Computed values

| compound | space group | theory | volume [Å³ per atom] | experimental value |
|---|---|---|---|---|
| W3Al2O12 | Pbcn | revPBE | 16.4 | - |
| U3Si | I4/mcm | LAK | 21.6 | volume 19.77 Å³/atom (diffraction) |